tetragonal CoNiCu (#107), biaxially strained by +2% in the (100) plane, cell otherwise fixed | PET-OMat-S (machine-learned potential) | strain-induced change in total energy 10.85 meV atom⁻¹ | average in-plane normal stress (+ tensile, − compressive) 7.432 GPa
brannerite-type cadmium metavanadate, biaxially strained by +3% in the (010) plane, cell otherwise fixed | r2SCAN+rVV10 (remark: doubtful) | conduction-band effective mass 1.77 m₀
Cd3ZnSe2Te2 (Cm), -3% uniaxial strain along [001] | DFT-LDA | calculated VBM–CBM gap 0.5 eV
SiSn (F-43m), at 2 GPa | r2SCAN meta-GGA | density 4.614 g/cm3 | mean distance to the closest neighbouring atom 2.579 angstrom | shortest Sn–X distance (X any atom) 2.579 angstrom
WMoS2Te2, sheet, +1.2% biaxial strain in its plane | rev-vdW-DF2 | strain-induced change in total energy 3.713 meV atom⁻¹ | avg. in-plane σ$_{2D}$ (tension > 0) 1.479 N/m
MgSnSiO5 (Amm2), +2.4% uniaxial strain along [001], other dimensions held | r2SCAN+SOC | conduction-band effective mass 0.36 m₀
rhombohedral CaPtZnGa (#160), in the SrPtZnGa lattice | DFT (PBEsol) | mean distance to the closest neighbouring atom 2.692 angstrom | average distance from the Ca site to its 11 nearest neighbors 3.321 angstrom
trigonal CdZnS$_{2}$ (#156) | HSE06@PBE | calculated direct band gap 2.425 eV
NaAlTe2 (I4/mcm) | PET-OMAD-S (machine-learned potential) | volume 28 Å³ per atom
trigonal MgHg$_{3}$Zn$_{2}$S$_{6}$ (#156), uniaxially strained by -1.5% along [0001] | DFT (PBE) | cell length a 4.081 angstrom | length of lattice vector c 19.78 angstrom | density 5.524 g/cm3 | mean distance to the closest neighbouring atom 2.444 angstrom | shortest center-to-vertex distance in the Zn coordination polyhedron 2.336 angstrom | maximum distance from Zn to its first-shell neighbors 2.448 angstrom
trigonal Cu$_{2}$GaAlO$_{4}$ (#164) | vdW-DF-cx | enthalpy of formation -1.8 eV/atom
cubic perovskite strontium hafnium oxide | DFT-LDA (remark: without LO-TO splitting) | maximum zone-center phonon frequency (no LO-TO splitting) 624 1/cm
O3-type NaCrS2 (R-3m), -3% biaxial strain in the (0001) plane | B3LYP | maximum local spin moment 2.995 μ_B; vs measured: unstrained NaCrS2 (R-3m): ordered moment = 2.48 μB (for Cr, powder neutron diffraction)
SiGe (Pmma), -1% biaxial strain in the (010) plane | AM05 (remark: without LO-TO splitting) | maximum zone-center phonon frequency (no LO-TO splitting) 491 1/cm; vs measured: Si0.5Ge0.5 (diamond-type random alloy, Fd-3m): highest zone-centre phonon = 490 cm⁻¹ (film, 300 K, Raman scattering)
rhombohedral ZrWN$_{2}$ (#166) | CHGNet 0.3.0 (machine-learned potential) | volume 11 Å³ per atom
tetragonal Eu$_{2}$CoAg (#123) | PET-OMat-S (machine-learned potential) | K$_{0}$ 40 GPa
Ca2Ge2Se3Te3 (Cm) | DFT (PBEsol) | volume 28 Å³ per atom
tetragonal Pb$_{3}$SnSe$_{4}$ (#123), uniaxially strained by +0.8% along [110] | DFT (PBE) | volume 30 Å³ per atom
fcc platinum | DFT (PBE) | near-Fermi-level density of states (DOS, window half-width ≈ 0.2 eV) 1.901 states/eV per atom | average Fermi velocity 4.076 10⁵ m/s | VRH shear modulus G 53.86 GPa | Young's modulus (Voigt–Reuss–Hill average) 150.7 GPa | elastic stiffness c11 306.8 GPa | elastic stiffness c12 220.0 GPa; vs measured: shear modulus = 61 GPa (fcc, commercial purity), Young's modulus = 170 GPa (fcc, 293 K), C11 = 348.7 GPa (single crystal, 300 K, inelastic X-ray scattering), C12 = 250.7 GPa (cubic, single crystal)
anatase titania (#141), biaxially strained by -3% in the (110) plane, cell otherwise fixed | PET-OMat-S (machine-learned potential) (remark: without LO-TO splitting) | maximum zone-center phonon frequency (no LO-TO splitting) 672 1/cm; vs measured: unstrained TiO2 (anatase, I41/amd): highest zone-centre phonon = 639 cm⁻¹ (powder, Raman)
monoclinic GeSi$_{5}$ (#10), 1 GPa | GFN1-xTB (tight binding) | minimum optical phonon frequency ω$_{min}$ at the Γ point (imaginary modes negative) 65.88 1/cm
monoclinic ZnAl$_{2}$GeN$_{4}$ (#6) | DFT (PBEsol) | enthalpy of formation -0.9 eV/atom
cubic Sc$_{3}$AlN (#221), in the Sc$_{3}$InN lattice | MACE-MPA-0 (machine-learned potential) | aggregate compressional wave velocity V$_{P}$ 7.500 km/s | polycrystalline transverse sound velocity 4.717 km/s | θ$_{D}$^el 590.7 K
orthorhombic BaFe$_{2}$S$_{3}$ (#63) | AM05 | near-Fermi-level density of states (DOS, window half-width ≈ 0.4 eV) 0.571 states/eV per atom
cubic CuS (cupric sulfide) (#216) | WC | near-Fermi-level density of states (DOS, window half-width ≈ 0.2 eV) 0.787 states/eV per atom | average Fermi velocity 5.091 10⁵ m/s
orthorhombic MoWO$_{6}$ (#38), biaxially strained by +1.6% in the (001) plane, cell otherwise fixed | r2SCAN meta-GGA | calculated direct band gap 1.691 eV
orthorhombic TaNbSe$_{5}$ (#63), 3 GPa | DFT (PBE) | volume 37 Å³ per atom
β-Mn2V2O7 (C2/m), +2% biaxial strain in the (100) plane | r2SCAN meta-GGA | volume 13 Å³ per atom; vs measured: unstrained Mn2V2O7 (C2/m): volume = 12.85 Å³/atom (diffraction)
Ca3Co4Cd8 (I4/mmm) | DFT (PBE) | total magnetic moment per atom 0.0 μ_B/atom
cubic Hg$_{3}$Sb$_{2}$ (#224) | DFT (PBE) | calculated VBM–CBM gap 0.0 eV
monoclinic In$_{4}$S$_{3}$Te$_{3}$ (#12), +2% equibiaxial strain in (100) | rVV10 | calculated VBM–CBM gap 0.0 eV
orthorhombic lanthanum dititanate (#36), +2% equibiaxial strain in (001) | r2SCAN meta-GGA | volume 13 Å³ per atom; vs measured: unstrained La2Ti2O7 (P21): volume = 12.65 Å³/atom (diffraction)